Task: estimate the PBE+D3(BJ) result for the neutral point defect V(N) (site 2 of 8) in ordered Sn₁.₅Ge₀.₅SiN₄ (Pm, monoclinic) (simulation box of 28 atoms).
Answer: calculated maximum gap around the Fermi energy 0.802 eV and calculated HOMO-LUMO gap 0.000 eV

Task: estimate the SevenNet-l3i5 (machine-learned potential) result for Co₂NiCu (I4/mmm, tetragonal).
Answer: bulk modulus B 240 GPa

Task: estimate the DFT (PBE) result for ordered Hf₀.₅Zr₀.₅H₂ (Imma, orthorhombic).
Answer: density of states within about 0.4 eV of the Fermi energy 0.233 states/eV per atom

Task: estimate the PBE+D3(BJ) result for Mo₄ReS₁₀ (Cm, monoclinic).
Answer: cell length a 12.14 Å, unit cell dimension b 3.138 Å, c lattice constant 14.02 Å, density ρ 5.785 g cm⁻³, nearest-neighbor distance averaged over all atoms 2.395 Å and β angle of the conventional unit cell 106.7 deg

Task: estimate the HSE06 hybrid DFT result for trigonal Te (P3121).
Answer: calculated band gap E_g 0.61 eV
As measured, it has a band gap of 0.32 eV.

Q: What does DFT (PBEsol) give for a (10-10)-oriented surface of titanium carbide (P6₃/mmc, hexagonal) (9.3 Å thin film)?
A: The workfunction is 3.74 eV.
As measured, TiC (Fm-3m) has a work function of 3.5 eV.

Task: estimate the r2SCAN meta-GGA result for the neutral point defect V(Li) in lithium chloride (Immm, orthorhombic) (-2% biaxial (110) strain, 32-atom supercell, Li-rich conditions) (remark: doubtful: it includes the strain energy of another functional's geometry).
Answer: E_f 5.24 eV

Task: estimate the DFT (PBE) result for the (001) surface of galena (PbS) (Fm-3m) (11.8 Å film).
Answer: electron affinity 3.16 eV
In the lab, PbS (Fm-3m) shows an electron affinity of 4.6 eV (300 K).

Q: What does DFT (PBEsol) give for a (001)-oriented surface of ordered Hf₀.₅Ti₀.₅O₂ (P2/c, monoclinic) (10.2 Å thin film) (remark: doubtful: it includes the strain energy of another functional's geometry)?
A: The γ_surf is 1.38 J m⁻².

Task: estimate the revTPSS result for SnSi₄C₃Ge₂ (P3m1, trigonal).
Answer: density of states within about 0.4 eV of the Fermi energy 0.138 states/eV per atom

Task: estimate the revTPSS result for SnBiSbTe₄ (R3m, rhombohedral) (remark: doubtful: the gap is so narrow that the bands may be inverted).
Answer: orientationally averaged effective hole mass (harmonic average) 0.072 m_e

Task: estimate the DFT (PBE) result for the point defect Cu(Ag) in AgIn (P-6m2, hexagonal) (1-in-18 replacement).
Answer: cell length a 3.304 Å, c lattice constant 4.554 Å, ⟨d_NN⟩ (dopant site, 12-fold coordination) 3.130 Å and per-atom volume change ΔV/V_0 0.984 %

Task: estimate the r2SCAN+D3(BJ) result for ordered W₀.₅Mo₀.₅S₁.₂₅Se₀.₇₅ (P3m1, trigonal).
Answer: cell length a 3.215 Å and c lattice constant 25.27 Å

Task: estimate the HSE06@PBE result for the point defect Sn(Al) in aluminum phosphate (I-4, tetragonal) (1-in-5 replacement) (remark: doubtful).
Answer: calculated maximum gap around the Fermi energy 3.355 eV
Experimentally, undoped AlPO4 (phase not stated) has an optical gap of 8.1 eV.

Task: estimate the DFT (PBE) result for a (110)-oriented film of gallium antimonide (~11 Å thick, outermost Sb replaced by Bi).
Answer: calculated minimum direct energy gap 0.484 eV

Q: What does PBE+D3(BJ) give for a sheet of Bi2Sb2S3Te3 (Cm) (1 layer)?
A: The ionization potential (IP) is 5.40 eV.

Task: estimate the DFT-LDA result for the point defect Bi(Ge) (site 4 of 6) in SnGe₆Pb (P3m1, trigonal) (1-in-24 replacement).
Answer: cell length a 4.185 Å, c lattice constant 13.79 Å, ⟨d_NN⟩ (dopant site, 4-fold coordination) 2.782 Å and per-atom volume change ΔV/V_0 2.436 %

Task: estimate the rVV10 result for BiSbSe2Te (R3m).
Answer: calculated minimum direct energy gap 0.302 eV
In the lab, BiSbSe2Te (tetradymite solid solution, R-3m) shows a band gap of 0.3 eV (77 K, scanning tunneling spectroscopy).

Q: What does DFT-LDA give for the point defect Si(As) in silver thioarsenate (P-43m, cubic) (1-in-4 replacement) (remark: doubtful)?
A: The density of states within about 0.4 eV of the Fermi energy is 0.225 states/eV per atom.

Task: estimate the DFT (PBEsol) result for MnBiSe₂I (C2/m, monoclinic).
Answer: maximum local spin moment 4.257 μB

Q: What does DFT (PBE) give for ordered Al₀.₅In₀.₅ (P4/mmm, tetragonal)?
A: The density of states within about 0.4 eV of the Fermi energy is 0.424 states/eV per atom and the mixing energy relative to In and Al in the I4/mmm structure is 187.2 meV atom⁻¹.

Task: estimate the HSE06@PBE result for a nanosheet of MoSeTe (P3m1, trigonal) (3-layer).
Answer: calculated band gap E_g 1.00 eV

Task: estimate the DFT-LDA result for a (0001)-oriented film of Au₂Ag (thickness ≈ 14 Å, indexed as {111} in the underlying cubic cell, Li substituted for the outermost Au).
Answer: workfunction 3.06 eV

Q: What does HSE06@PBE give for a (010)-oriented surface of MgSn₂O₃ (P2₁/m, monoclinic) (6.0 Å thin film)?
A: The electron affinity is 2.86 eV.

Task: estimate the DFT (PBEsol) result for ordered NbAs₀.₅P₀.₅ (Imm2, orthorhombic).
Answer: polycrystalline shear wave velocity 3.811 km/s and Θ_D (elastic) 497.0 K

Q: What does PET-OMAD-S (machine-learned potential) give for a (001)-oriented surface of MoAl₁₂ (Im-3, cubic) (3.8 Å thin film)?
A: The γ_surf is 1.36 J m⁻².

Q: What does r2SCAN+D3(BJ) give for SnPt₂S₆ (P-31m, trigonal)?
A: The mean atomic volume is 20.8 Å³/atom.

Task: estimate the DFT-LDA result for a (11-20)-oriented surface of Y₄AgHg₂In (R-3m, rhombohedral) (12.9 Å thin film).
Answer: density of states within about 0.2 eV of the Fermi energy 1.090 states/eV per atom

Q: What does r2SCAN meta-GGA give for a (100)-oriented surface of GaAl₂P₃ (Imm2, orthorhombic) (3.9 Å thin film)?
A: The ionization potential (IP) is 6.15 eV.

Task: estimate the r2SCAN meta-GGA result for TaWCN (Pmm2, orthorhombic).
Answer: cell length a 2.860 Å, unit cell dimension b 2.937 Å and c lattice constant 5.079 Å

Q: What does AM05 give for the neutral point defect Cuᵢ in molybdenum trioxide (Pm-3m, cubic) (O-rich case, periodic cell with 32 atoms) (remark: doubtful: it includes the strain energy of another functional's geometry)?
A: The E_f is 0.41 eV.

Q: What does PBE+D3(BJ) give for a nanosheet of BiSbTe₃ (P2₁/m, monoclinic) (layer number N = 1)?
A: The E_f is -0.09 eV atom⁻¹.